Computed values

r2SCAN+rVV10 run on potassium auride (KAu) (Fm-3m) finished: bulk modulus = 15 GPa
r2SCAN+U run on KTl3Cu4O4 (Cm) finished: bulk modulus = 28 GPa
r2SCAN+rVV10 run on CsAg3Hg2SnAs4Se12 (C2) finished: bulk modulus = 25 GPa
r2SCAN+D4 run on silicon arsenide (SiAs) (R3m) finished: bulk modulus = 37 GPa
r²SCAN run on Hf2BN (Cmcm) finished: bulk modulus = 231 GPa
r2SCAN+rVV10 run on LiCd2AlTe4 (Pmn21) finished: bulk modulus = 35 GPa
r²SCAN run on BeSi2B2 (Pnma) finished: bulk modulus = 152 GPa
r2SCAN+U run on nickel tantalate (NiTa2O6) (Pbcn) finished: bulk modulus = 201 GPa
r²SCAN run on Ca2CdTe3 (P-3m1) finished: bulk modulus = 44 GPa
r²SCAN run on HgAs2 (Pna21) finished: bulk modulus = 46 GPa
r²SCAN run on Nd4NiSi3O13 (P63) finished: bulk modulus = 139 GPa
r2SCAN+rVV10 run on MgO (Fm-3m) finished: bulk modulus = 170 GPa [lab value: bulk modulus 160 GPa (cubic)]
r2SCAN+rVV10 run on KSbP2S6 (P21) finished: bulk modulus = 19 GPa
r²SCAN run on LaAl2Si2 (P-3m1) finished: bulk modulus = 77 GPa
r2SCAN+rVV10 run on paraelectric lithium tantalate finished: bulk modulus = 170 GPa [lab value: LiTaO3 (R3c): bulk modulus 124.6 GPa (single crystal, 298 K, constant E, Reuss value from measured single-crystal elastic constants)]
r2SCAN+rVV10 run on Li2MgB2 (R-3m) finished: bulk modulus = 47 GPa
r²SCAN run on gold(I) iodide (AuI) (P42/ncm) finished: bulk modulus = 9 GPa [lab value: bulk modulus 18.1 GPa (295 K, synchrotron powder XRD in a diamond-anvil cell to 3.3 GPa)]
r2SCAN+rVV10 run on potassium ditelluride (K2Te2) (Pbam) finished: bulk modulus = 18 GPa
r2SCAN+rVV10 run on MgCd4Se5 (I-4) finished: bulk modulus = 53 GPa
r²SCAN run on post-perovskite calcium stannate finished: bulk modulus = 149 GPa [lab value: CaSnO3 (Pnma): bulk modulus 163 GPa (high-pressure diffraction)]
r²SCAN run on InGa12AlN14 (Pmc21) finished: bulk modulus = 193 GPa
r2SCAN+rVV10 run on C15 TaV2 finished: bulk modulus = 212 GPa [lab value: bulk modulus 194 GPa (C15, 298 K)]
r²SCAN run on Ba4CoOs2O12 (R-3m) finished: bulk modulus = 110 GPa
r²SCAN run on LaSb3Te7Se2 (C2221) finished: bulk modulus = 17 GPa